crystal & space group & theory & remark & result & lab value \\
\hline
CdCN3H6Br3 & C2/c & r²SCAN+rVV10 & - & hydrostatic pressure coefficient of the energy gap -9.9 meV/GPa; theoretical band-gap deformation potential dE_g/d ln V 0.15 eV; theoretical a$_{V}$ (lowest direct gap) 0.14 eV; bulk modulus under hydrostatic loading 14.8 GPa & - \\
InGa2As3 & Cc & r²SCAN+rVV10 & - & hydrostatic pressure coefficient of the energy gap 101 meV/GPa; theoretical band-gap deformation potential dE_g/d ln V -7.03 eV; theoretical a$_{V}$ (lowest direct gap) -7.03 eV; bulk modulus under hydrostatic loading 69.3 GPa & - \\
tetragonal CeMnAs$_{2}$O$_{8}$ & I$\bar{4}$m2, tetragonal & r²SCAN+U & - & hydrostatic pressure coefficient of the energy gap -22.3 meV/GPa; theoretical band-gap deformation potential dE_g/d ln V 2.79 eV; theoretical a$_{V}$ (lowest direct gap) 2.87 eV; d(log moment)/d(log volume) 0.04; bulk modulus under hydrostatic loading 125 GPa & - \\
triclinic Sc$_{2}$SiO$_{7}$C & P$\bar{1}$, triclinic & DFT-r2SCAN & - & hydrostatic pressure coefficient of the energy gap 27.2 meV/GPa; theoretical band-gap deformation potential dE_g/d ln V -4.08 eV; theoretical a$_{V}$ (lowest direct gap) -3.41 eV; bulk modulus under hydrostatic loading 150 GPa & - \\
Ba2Gd2Si4O13 & C2/c & DFT-r2SCAN & - & hydrostatic pressure coefficient of the energy gap 44.3 meV/GPa; theoretical band-gap deformation potential dE_g/d ln V -3.89 eV; theoretical a$_{V}$ (lowest direct gap) -4.01 eV; d(log moment)/d(log volume) 0.00; bulk modulus under hydrostatic loading 87.9 GPa & - \\
LaZn3As3 & Pnma & DFT-r2SCAN & - & hydrostatic pressure coefficient of the energy gap -17.3 meV/GPa; theoretical band-gap deformation potential dE_g/d ln V 1.21 eV; bulk modulus under hydrostatic loading 69.6 GPa & - \\
orthorhombic ZnCu$_{2}$SiSe$_{2}$S$_{2}$ & Fmm2, orthorhombic & DFT-r2SCAN & - & hydrostatic pressure coefficient of the energy gap 57.2 meV/GPa; theoretical band-gap deformation potential dE_g/d ln V -4.53 eV; theoretical a$_{V}$ (lowest direct gap) -4.53 eV; bulk modulus under hydrostatic loading 79.2 GPa & - \\
orthorhombic Dy$_{3}$NS$_{3}$ & Pnma, orthorhombic & DFT-r2SCAN & 4f levels left out & hydrostatic pressure coefficient of the energy gap -62.8 meV/GPa; theoretical band-gap deformation potential dE_g/d ln V 4.63 eV; theoretical a$_{V}$ (lowest direct gap) 4.63 eV; bulk modulus under hydrostatic loading 73.7 GPa & - \\
orthorhombic CaCl$_{2}$O$_{4}$ & Ccce, orthorhombic & r²SCAN+rVV10 & - & hydrostatic pressure coefficient of the energy gap -61.6 meV/GPa; theoretical band-gap deformation potential dE_g/d ln V 2.03 eV; theoretical a$_{V}$ (lowest direct gap) 2.13 eV; bulk modulus under hydrostatic loading 32.9 GPa & - \\
C18H13Br & P-1 & r²SCAN+rVV10 & - & hydrostatic pressure coefficient of the energy gap -160 meV/GPa; theoretical band-gap deformation potential dE_g/d ln V 1.73 eV; theoretical a$_{V}$ (lowest direct gap) 1.48 eV; bulk modulus under hydrostatic loading 10.8 GPa & - \\
monoclinic NiSrSi$_{2}$O$_{6}$ & C2/c, monoclinic & r²SCAN+U & - & hydrostatic pressure coefficient of the energy gap 28.5 meV/GPa; theoretical band-gap deformation potential dE_g/d ln V -3.63 eV; theoretical a$_{V}$ (lowest direct gap) -3.62 eV; d(log moment)/d(log volume) -0.01; bulk modulus under hydrostatic loading 127 GPa & - \\
monoclinic SiTe & Cm, monoclinic & r²SCAN+rVV10 & - & hydrostatic pressure coefficient of the energy gap 27.5 meV/GPa; theoretical band-gap deformation potential dE_g/d ln V -0.47 eV; theoretical a$_{V}$ (lowest direct gap) 1.16 eV; bulk modulus under hydrostatic loading 16.9 GPa & - \\
AgCuIn₂Te₂Se₂ & No. 5 & r²SCAN+rVV10 & - & hydrostatic pressure coefficient of the energy gap 40.3 meV/GPa; theoretical band-gap deformation potential dE_g/d ln V -2.14 eV; theoretical a$_{V}$ (lowest direct gap) -2.14 eV; bulk modulus under hydrostatic loading 53.1 GPa & - \\
monoclinic Sr$_{8}$Cr$_{3}$N$_{8}$ (strontium chromium nitride) & C2/m, monoclinic & DFT-r2SCAN & - & hydrostatic pressure coefficient of the energy gap -16.7 meV/GPa; theoretical band-gap deformation potential dE_g/d ln V 1.02 eV; theoretical a$_{V}$ (lowest direct gap) 1.10 eV; d(log moment)/d(log volume) 1.32; bulk modulus under hydrostatic loading 61.4 GPa & - \\
trigonal AgMgGaF$_{6}$ (silver magnesium gallium fluoride) & P$\bar{3}$1c, trigonal & DFT-r2SCAN & - & hydrostatic pressure coefficient of the energy gap -55.2 meV/GPa; theoretical band-gap deformation potential dE_g/d ln V 2.74 eV; theoretical a$_{V}$ (lowest direct gap) 2.74 eV; bulk modulus under hydrostatic loading 49.7 GPa & - \\
orthorhombic KFeCl$_{4}$ (potassium iron chloride) & Pnna, orthorhombic & r²SCAN+U+rVV10 & - & hydrostatic pressure coefficient of the energy gap -70.5 meV/GPa; theoretical band-gap deformation potential dE_g/d ln V 0.99 eV; theoretical a$_{V}$ (lowest direct gap) 0.95 eV; d(log moment)/d(log volume) 0.03; bulk modulus under hydrostatic loading 14.1 GPa & - \\
monoclinic Ag$_{2}$Cu$_{3}$F$_{8}$ (silver copper fluoride) & C2/m, monoclinic & DFT-r2SCAN & - & hydrostatic pressure coefficient of the energy gap -45.8 meV/GPa; theoretical band-gap deformation potential dE_g/d ln V 1.35 eV; theoretical a$_{V}$ (lowest direct gap) 1.11 eV; d(log moment)/d(log volume) 0.00; bulk modulus under hydrostatic loading 29.5 GPa & - \\
SrLuCuSe3 & Cmcm & DFT-r2SCAN & - & hydrostatic pressure coefficient of the energy gap -24.2 meV/GPa; theoretical band-gap deformation potential dE_g/d ln V 1.30 eV; theoretical a$_{V}$ (lowest direct gap) 0.21 eV; bulk modulus under hydrostatic loading 53.7 GPa & - \\
In4Se3S & P63mc & r²SCAN+rVV10 & - & hydrostatic pressure coefficient of the energy gap -25.2 meV/GPa; theoretical band-gap deformation potential dE_g/d ln V 0.66 eV; theoretical a$_{V}$ (lowest direct gap) 0.66 eV; bulk modulus under hydrostatic loading 26.3 GPa & - \\
monoclinic ordered In$_{0.5}$Al$_{0.5}$S & C2/c, monoclinic & r²SCAN+rVV10 & - & hydrostatic pressure coefficient of the energy gap -174 meV/GPa; theoretical band-gap deformation potential dE_g/d ln V 4.14 eV; theoretical a$_{V}$ (lowest direct gap) 3.68 eV; bulk modulus under hydrostatic loading 23.8 GPa & - \\
orthorhombic VO$_{2}$ (vanadium oxide) & Imm2, orthorhombic & r²SCAN+U & - & hydrostatic pressure coefficient of the energy gap -13.8 meV/GPa; theoretical band-gap deformation potential dE_g/d ln V 2.51 eV; theoretical a$_{V}$ (lowest direct gap) 2.14 eV; d(log moment)/d(log volume) 0.10; bulk modulus under hydrostatic loading 183 GPa & VO2 (monoclinic M1, P21/c): bulk modulus = 213 GPa (300 K, high-pressure powder XRD) \\
orthorhombic YNiSO$_{7}$H$_{3}$ & Pnma, orthorhombic & r²SCAN+U & - & hydrostatic pressure coefficient of the energy gap -26.5 meV/GPa; theoretical band-gap deformation potential dE_g/d ln V 2.15 eV; theoretical a$_{V}$ (lowest direct gap) 2.09 eV; d(log moment)/d(log volume) 0.01; bulk modulus under hydrostatic loading 81.0 GPa & - \\
trigonal CoSbAsO$_{6}$ & P$\bar{3}$1c, trigonal & r²SCAN+U & - & hydrostatic pressure coefficient of the energy gap 10.5 meV/GPa; theoretical band-gap deformation potential dE_g/d ln V -1.50 eV; theoretical a$_{V}$ (lowest direct gap) -0.81 eV; d(log moment)/d(log volume) 0.00; bulk modulus under hydrostatic loading 143 GPa & - \\
tetragonal Cr$_{2}$ReO$_{6}$ (chromium rhenium oxide) & P4$_{2}$/mnm, tetragonal & r²SCAN+U & - & hydrostatic pressure coefficient of the energy gap -2.4 meV/GPa; theoretical band-gap deformation potential dE_g/d ln V 0.57 eV; theoretical a$_{V}$ (lowest direct gap) 2.88 eV; d(log moment)/d(log volume) 0.14; bulk modulus under hydrostatic loading 235 GPa & - \\